When F<sub>4</sub>Ti (space group Fdd2) is calculated with PBEsol, the calculated band gap is 4.62 eV.

We ran TM on ordered Nb<sub>2.5</sub>Ta<sub>0.5</sub>Ir (space group P-4m2) and found that its calculated band gap is 0.00 eV.

We ran DD-RSH-CAM on BeCd<sub>2</sub>S<sub>4</sub>Zn (space group R3m) (+2.4% axial strain along [11-20] at fixed cross-section) and found that its calculated band gap is 3.09 eV.

We ran r2SCAN+D3(BJ) on R-Nb<sub>2</sub>O<sub>5</sub> and found that its calculated band gap is 2.73 eV. Experimentally, Nb2O5 (amorphous) has a band gap of 3.4 eV.

We ran M05 on Br<sub>2</sub>I<sub>2</sub>In<sub>2</sub>Pb (space group C2/m) (ε<sub>biax</sub> = +1.6% in the (100) plane) and found that its calculated band gap is 2.91 eV.

We ran revPBE0 on As<sub>2</sub>Sn<sub>2</sub>Te<sub>5</sub> (space group P-3m1) (ε<sub>biax</sub> = -1% in the (0001) plane) (remark: doubtful) and found that its calculated band gap is 0.79 eV.

We ran B3PW91 on B20 RuGe (space group P213) (remark: doubtful) and found that its calculated band gap is 0.99 eV. Measurements on it find a band gap of 0.15 eV (B20 cubic, ceramic, electrical resistivity).

We ran QSGW on beta-O<sub>2</sub>Pb (space group P4<sub>2</sub>/mnm) (ε<sub>biax</sub> = -1.2% in the (100) plane) (remark: doubtful: the step to a band edge, which was taken from another method's bands, may not hold here) and found that its calculated band gap is 0.67 eV. In experiments on unstrained O2Pb (β, P42/mnm), the optical gap is 1.7 eV.

When Sc2AsPSe6Te2 (space group P1) is calculated with HSE06, the calculated band gap is 1.12 eV.

When AgBr<sub>2</sub>Cl<sub>4</sub>Fr<sub>2</sub>Sc (space group I4/mmm) is calculated with optB86b-vdW, the calculated band gap is 2.91 eV.

When Sc2In2AlN5 (space group R3m) is calculated with HSE06, the calculated band gap is 2.97 eV.

We ran GW (G₀W₀@r2SCAN) on LaAuSe2 (space group Pnnm) and found that its calculated band gap is 2.27 eV.